Benchmark for C4H3Br3N2 (P-1)

Volume
- calculated, r²SCAN+rVV10: 15.29 Å³/atom
- expt.: 15.91 Å³/atom (173 K, diffraction)